Calculations on tricopper arsenide (Cu3As) (Pm-3m) with PBEsol yield a volume of 22.8 A^3/atom. Experiment gives Cu3As (P-3c1) a volume of 13.48 Å³/atom (diffraction).

With LAK, we obtain for Mg2CdZnS4 (P3m1) (+1.2% equibiaxial strain in (0001)) a reciprocal of the direction-averaged inverse hole effective mass of 0.756 m0.

With HSE06, we obtain for Pb3Hf2S7 (I4/mmm) a ΔH_f of -0.95 eV/atom.

Calculations on Sr8CuN4 (R-3m) with PET-OMAD-S (machine-learned potential) yield a polycrystalline shear modulus in the Voigt-Reuss-Hill approximation of 13.83 GPa, an E_VRH of 35.21 GPa, a c11 of 69.19 GPa, a c12 of 23.83 GPa, a c13 of 10.25 GPa and a c33 of 30.08 GPa.

With PBEsol+DMFT, we obtain for IrCo4Ni2 (R3m) a maximum long-time d-shell magnetic moment in the paramagnetic phase of 0.906 μB, a largest equal-time local magnetic moment of any d shell of 1.654 μB and a m*/m_band of 2.187.

With SevenNet-l3i5 (machine-learned potential), we obtain for Ga3B3As4Bi2 (P3m1) a polycrystalline shear modulus in the Voigt-Reuss-Hill approximation of 23.93 GPa, an E_VRH of 64.24 GPa, a c11 of 111.6 GPa, a c12 of 48.72 GPa, a c13 of 47.64 GPa and a c33 of 101.5 GPa.

With HSE06, we obtain for CdHgZn4S6 (P3m1) a calculated lowest direct band-gap energy E_dir of 1.812 eV.

With LDA, we obtain for CaAs4 (P21/c) (remark: doubtful: it includes the strain energy of another functional's geometry) a ΔH_f of -0.36 eV/atom.

With PBEsol, we obtain for NiCuAl4 (C2/m) a volume of 13.6 A^3/atom.

With rev-vdW-DF2, we obtain for Co5Al (P4/mmm) a DOS near E_F (about ±0.2 eV) of 1.096 states/eV per atom, a degree of spin polarisation around E_F of -63.28 % and a maximum site-projected spin moment of 1.650 μB.

Calculations on potassium aluminate (KAlO2) (P63/mmc) with r2SCAN yield a reciprocal of the direction-averaged inverse hole effective mass of 2.164 m0.

Calculations on NaLiMoO4 (I-4) with HSE06 yield a volume of 16.3 A^3/atom.